Computed values

ZnS (space group P3m1, No. 156) by DFT (r2SCAN) => mean atomic volume 20 A^3/atom; vs experiment: ZnS (P63mc): volume 19.81 Å³/atom (diffraction)
Zn₅Ga (space group P3̄m1, No. 164), on the lattice of GaAl5 by HSE12 => density of states within about 0.2 eV of the Fermi energy 0.286 states/eV per atom
Al₂Na₂PoTe₃ (space group Fmm2, No. 42) by DFT (r2SCAN) => E_f -0.8 eV atom⁻¹
SnWMoSe6 (space group Cm), on the lattice of SnWMoS6 by rVV10 => density of states within about 0.2 eV of the Fermi energy 0.284 states/eV per atom
ScY₂Mg₃ (space group P4/mmm, No. 123) by DFT (PBEsol) => unit cell dimension a 3.686 Å, c 11.16 Å, mass per unit volume 3.240 g/cm^3, avg. NN distance r_NN 3.176 Å
NiPtTi₂Ge₂ (space group R3m, No. 160) by SevenNet-l3i5 (machine-learned potential) => bulk modulus B_0 153 GPa
Zn₃CdMg₂O₆ (space group P3m1, No. 156), +1.6% biaxial strain in the (10-10) plane by hybrid DFT (HSE06) => computed E_g^dir 2.794 eV
MnCo2S4 (space group P-1) by OFR2 (remark: not the ground state) => density of states within about 0.4 eV of the Fermi energy 0.508 states/eV per atom, largest on-site spin moment 1.592 Bohr magnetons